First-principles data

| formula | space group | system | functional | theoretical band gap [eV] | measured |
|---|---|---|---|---|---|
| In2TeSe | P3m1 | - | HSE06+D3 | 0.93 | - |
| γ-Ge3N4 | #227 | -2.4% (110) biaxial strain, out-of-plane dimension fixed | r2SCAN50 | 6.37 | - |
| Ba2ZrSnO6 | P4/mmm | - | HSE06 hybrid DFT | 3.94 | BaZr0.5Sn0.5O3 (alloy, Pm-3m): band gap 4.2 eV (UV-vis diffuse reflectance at room temperature) |
| La2Au4Zn2AlGa | C222 | +3.6% shear strain between [100] and [010] | HSE06 hybrid DFT | 0.00 | - |
| V6Cr5In | Immm | on the lattice of V6Cr5Al | HISS | 0.00 | - |
| tetragonal Fe2YC2 | #139 | - | HISS | 0.00 | - |
| rhombohedral ZnMgAsH | #166 | - | AM05 | 0.69 | - |
| hexagonal Cu3Co2W3 | #189 | using the Ti3Co2Cu3 cell parameters | BLYP | 0.00 | - |
| monoclinic LiNCO | #6 | - | evGW0@r2SCAN | 7.54 | - |
| tetragonal Al2PSb | #122 | -2.4% axial strain in the [100] direction | r2SCAN meta-GGA | 1.43 | - |
| tetragonal Ag2BaAs2 | #139 | - | TM | 0.00 | - |
| rhombohedral MoCu2Cl6 | #148 | under biaxial strain of +1.5% in the (0001) plane | PBEsol+DMFT | 0.00 | - |